DFT results

Q: What does r2SCAN+rVV10 give for SnNa2GeI3Br3 (space group R3, #146) (spin-restricted)?
A: The computed energy gap is 1.83 eV.

Q: What does r2SCANh give for CdNaBSe3 (space group P-1, #2)?
A: The computed energy gap is 2.72 eV.

Q: What does DD-r2SCANH with spin-orbit coupling give for Si3As2S3 (space group Imm2)?
A: The computed energy gap is 1.95 eV.

Task: estimate the HSE06 result for Zn7HgTe8 (space group F-43m, #216).
Answer: computed energy gap 1.74 eV

Q: What does r2SCAN0 give for HfRb2O3 (space group Cmce, #64)?
A: The computed energy gap is 5.83 eV.

Task: estimate the DD-RSH-CAM with spin-orbit coupling result for MoWV4Sn2Sr2O22 (space group P1, #1).
Answer: computed energy gap 5.50 eV

Q: What does HSE06 give for Al4ZnP4S (space group P3m1, #156)?
A: The computed energy gap is 1.70 eV.

Q: What does HSE06 give for Zn4SeS3 (space group R3m, #160)?
A: The computed energy gap is 2.64 eV.

Q: What does G0W0 with spin-orbit coupling give for Sr4Sb2Se (space group I-42d, #122)?
A: The computed energy gap is 2.01 eV.

Task: estimate the HSE06 result for SnZn2GeP4 (space group I-4, #82).
Answer: computed energy gap 1.90 eV

Task: estimate the rev-vdW-DF2 result for MoCsOBr3F2 (space group P-1, #2).
Answer: computed energy gap 0.88 eV

Task: estimate the r2SCAN+rVV10 result for Zn2CaSb2 (space group P-3m1, #164).
Answer: computed energy gap 0.15 eV
When it is measured, the band gap is 0.26 eV (polycrystal, thermal gap from the Seebeck maximum).

Q: What does HSE06 give for ZnTaNbO6 (space group P21212)?
A: The computed energy gap is 5.23 eV.

Q: What does G0W0 with spin-orbit coupling give for Mg2InSbTe2 (space group R3m)?
A: The computed energy gap is 1.33 eV.

Q: What does HSE06 give for Mo5Si3Te3Se7S6 (space group Pm, #6)?
A: The computed energy gap is 1.77 eV.

Q: What does HSE06 give for Cd4Se3S (space group I-42m)?
A: The computed energy gap is 1.61 eV.